We ran SCAN on GaAlAs2 (C222, no. 21) (remark: doubtful: it includes the strain energy of another functional's geometry) and found that its formation energy from the elements is -0.49 eV/atom. When rock-salt ScN is calculated with TPSS, the formation energy from the elements is -2.03 eV/atom. Measurements on it find a formation enthalpy of -284.5 kJ/mol, or -1.474 eV/atom (single crystal, 298 K). When Zr5C2As3 (R-3m, no. 166) is calculated with DFT (PBE) (remark: doubtful: it includes the strain energy of another functional's geometry), the formation energy from the elements is -0.94 eV/atom. We ran r2SCAN+rVV10 on KScHf2O6 (Amm2, no. 38) (remark: doubtful: it includes the strain energy of another functional's geometry) and found that its formation energy from the elements is -3.50 eV/atom. When Ge2Bi2Te5 (Cm, no. 8) is calculated with DFT (PBEsol) (remark: doubtful: it includes the strain energy of another functional's geometry), the formation energy from the elements is -0.08 eV/atom. Experimentally, Ge2Bi2Te5 (P-3m1) has a formation enthalpy of -210 kJ/mol (powder, 298 K, EMF of concentration cells). When AlNb4VN6 (P3m1, no. 156) is calculated with DFT (PBEsol), the formation energy from the elements is -1.19 eV/atom. We ran DFT (PBEsol) on Pt3In3Ga2 (Pmm2, no. 25) and found that its formation energy from the elements is -0.26 eV/atom. We ran PET-MAD-S 1.6+D3(BJ) (machine-learned potential) on InGa5SbAs5 (P3m1, no. 156) and found that its formation energy from the elements is -0.37 eV/atom. We ran PBE+U on Gd3Hg4Ge (I4/mcm) and found that its formation energy from the elements is -0.48 eV/atom. We ran revTPSS on Zr3Mn3Sn2 (P-6m2, no. 187) (remark: doubtful: it includes the strain energy of another functional's geometry) and found that its formation energy from the elements is -0.09 eV/atom. We ran PBE+U on Ba3MnNb2O9 (P-3m1, no. 164) and found that its formation energy from the elements is -3.16 eV/atom. We ran DFT-LDA on δ-MoN (P63mc, no. 186) (initial symmetry P63mc) (remark: doubtful: it includes the strain energy of another functional's geometry) and found that its formation energy from the elements is -0.85 eV/atom. When MoN (phase not stated) is measured, the formation enthalpy is -17 kcal/mol. When KCuCl2 (P4/mmm, no. 123) is calculated with DFT (PBE), the formation energy from the elements is -0.90 eV/atom. When BaHgAsF (P4/nmm, no. 129) is calculated with SevenNet-l3i5+D3(BJ) (machine-learned potential), the formation energy from the elements is -1.78 eV/atom. When WMoO6 (P4/mmm, no. 123) is calculated with DFT (r2SCAN) (remark: doubtful: it includes the strain energy of another functional's geometry), the formation energy from the elements is -2.11 eV/atom. When K2La2Si3O10 (I4/mmm, no. 139) is calculated with MACE-MPA-0 (machine-learned potential), the formation energy from the elements is -2.83 eV/atom. When In2GaP2As (P3m1, no. 156) is calculated with DFT (PBE), the formation energy from the elements is -0.29 eV/atom. We ran DFT (PBE) on V5CoSb3 (P63/mcm, no. 193) and found that its formation energy from the elements is 0.03 eV/atom. We ran DFT (PBEsol) on Cd2SSe (Cm, no. 8) (Cm atomic arrangement with 50% mixed pairs) and found that its formation energy from the elements is -0.60 eV/atom. We ran DFT (PBEsol) on HfZr3O8 (P-4m2, no. 115) (remark: doubtful: it includes the strain energy of another functional's geometry) and found that its formation energy from the elements is -3.52 eV/atom. We ran MACE-MPA-0 (machine-learned potential) on LaGa2 (P6/mmm, no. 191) and found that its formation energy from the elements is -0.72 eV/atom. As measured, LaGa2 (P6/mmm) has a formation enthalpy of -208 kJ/mol (give or take 0.025, by direct synthesis calorimetry). When FeNiO3 (R-3, no. 148) is calculated with DFT (PBE), the formation energy from the elements is -1.01 eV/atom. When W3Mn (R-3m, no. 166) is calculated with PET-OMat-S (machine-learned potential), the formation energy from the elements is 0.10 eV/atom. We ran PET-OMat-S (machine-learned potential) on ErNbMo4 (F-43m) and found that its formation energy from the elements is 0.06 eV/atom. We ran PBE+U on Cd2FeGaO5 (Cc) and found that its formation energy from the elements is -1.69 eV/atom. We ran DFT-LDA on Ti3Fe6Sn2C (P-3m1, no. 164) (remark: doubtful: it includes the strain energy of another functional's geometry) and found that its formation energy from the elements is -0.11 eV/atom. We ran DFT-LDA on Ga2AlP2Sb (Imm2, no. 44) and found that its formation energy from the elements is -0.31 eV/atom. When La3Sc2N5 (C2/m, no. 12) is calculated with DFT (PBEsol), the formation energy from the elements is -1.52 eV/atom. When Mn3AlC (Pm-3m) (spins ferromagnetic) is calculated with DFT-LDA (remark: doubtful: it includes the strain energy of another functional's geometry), the formation energy from the elements is -0.21 eV/atom. When GeSnSi2O8 (P3, no. 143) is calculated with DFT (PBE), the formation energy from the elements is -2.11 eV/atom. When NbReGe2Si2 (Cm, no. 8) is calculated with DFT (PBEsol), the formation energy from the elements is -0.35 eV/atom. When KLaTi2O6 (Amm2) is calculated with DFT (PBE), the formation energy from the elements is -3.05 eV/atom.